First-principles data

PET-OMat-S (machine-learned potential) predicts that orthorhombic CPb3 [Pmmn] has an atomic volume of 29.9 Å³ per atom.
DFT-r2SCAN predicts that MoCu4Ni3 [Pmm2] has an atomic volume of 11.7 Å³ per atom.
DFT (LDA) predicts that Ag7AuGa2Sb [Cm] has an atomic volume of 16.6 Å³ per atom.
DFT-PBEsol predicts that monoclinic ScY5SiSe3S2 [Cm] has an atomic volume of 21.8 Å³ per atom.
DFT-PBEsol gives orthorhombic intermetallic Ti2WNi [Cmmm] an atomic volume of 14.4 Å³ per atom.
DFT-PBEsol predicts that tetragonal ordered Hf0.5Zr0.5SiO4 [I-4] has an atomic volume of 9.7 Å³ per atom.
DFT-r2SCAN gives orthorhombic intermetallic Ag2In3Bi [Fmm2] an atomic volume of 23.7 Å³ per atom.
HISS gives RbAg3Te2 [C2/m] an atomic volume of 37.9 Å³ per atom.
DFT (LDA) predicts that CsRbNbVN4 [F-43m] has an atomic volume of 18.8 Å³ per atom.
PET-OMat-S (machine-learned potential) predicts that tetragonal intermetallic Cr3Rh4 [I4/mmm] has an atomic volume of 13.1 Å³ per atom.
MACE-MPA-0 (machine-learned potential) gives ThAgAsO [P4/nmm] an atomic volume of 18.2 Å³ per atom.
PET-OMAD-S+D3(BJ) (machine-learned potential) gives monoclinic niobium vanadium oxide (Nb3VO10) [Pm] an atomic volume of 13.3 Å³ per atom.
MACE-MPA-0 (machine-learned potential) predicts that Ti10ON [P-1] has an atomic volume of 14.9 Å³ per atom.
DFT-PBEsol predicts that tetragonal strontium indium gold nitride (Sr4InAu3N4) [I4mm] has an atomic volume of 18.5 Å³ per atom.
DFT-r2SCAN gives hexagonal intermetallic ZrAuGa [P-6m2] an atomic volume of 18.5 Å³ per atom.
Experimentally, TaNO (C2/m) has a volume of 13.51 Å³/atom (diffraction). DFT-r2SCAN predicts that TaNO [C2/m] has an atomic volume of 13.5 Å³ per atom.
rigid-ion Morse (force field) predicts that triclinic ordered Ba0.5Sr0.5Al2O4 [P1] has an atomic volume of 13.9 Å³ per atom.
MACE-MPA-0 (machine-learned potential) predicts that ZrVNb6 [Amm2] has an atomic volume of 18.3 Å³ per atom.
PET-MAD-S 1.6 (machine-learned potential) predicts that tetragonal intermetallic V2Al [I4/mmm] has an atomic volume of 14.1 Å³ per atom.
DFT-PBEsol predicts that orthorhombic magnesium cadmium zinc sulfide (MgCdZnS3) [Imm2] has an atomic volume of 22.1 Å³ per atom.
PET-OMAD-S (machine-learned potential) predicts that rhombohedral intermetallic RhPt2Sn4 [R-3m] has an atomic volume of 20.6 Å³ per atom.
DFT-PBEsol gives trigonal intermetallic Ta2W3Mo4 [P-3m1] an atomic volume of 15.9 Å³ per atom.
DFT-PBEsol gives orthorhombic HgAgSCl [Pmma] an atomic volume of 24.9 Å³ per atom.
DFT-HSE06 gives monoclinic intermetallic VIrRhCo [P2/m] an atomic volume of 12.5 Å³ per atom.
rVV10 gives tetragonal manganese aluminum silicide (MnAlSi) [I4mm] an atomic volume of 12.2 Å³ per atom.
DFT-PBEsol gives Ti3NiAl6 [Amm2] an atomic volume of 15.1 Å³ per atom.
HSE06+D3 gives monoclinic hafnium platinum sulfide (HfPt3S8) [C2/m] an atomic volume of 20.4 Å³ per atom.
MACE-MPA-0 (machine-learned potential) gives orthorhombic copper palladium oxide (Cu2Pd3O8) [Imm2] an atomic volume of 12.1 Å³ per atom.
MACE-MPA-0 (machine-learned potential) predicts that tetragonal hafnium molybdenum nitride (HfMoN) [P4/nmm] has an atomic volume of 13.2 Å³ per atom.
DFT-PBEsol gives rhombohedral intermetallic Ta3Mo4 [R-3m] an atomic volume of 16.2 Å³ per atom.
SevenNet-0 (machine-learned potential) predicts that monoclinic intermetallic ZrPd6Au2 [C2/m] has an atomic volume of 16.4 Å³ per atom.
r2SCAN+rVV10 predicts that TaWSe4 [Pmma] has an atomic volume of 21.4 Å³ per atom.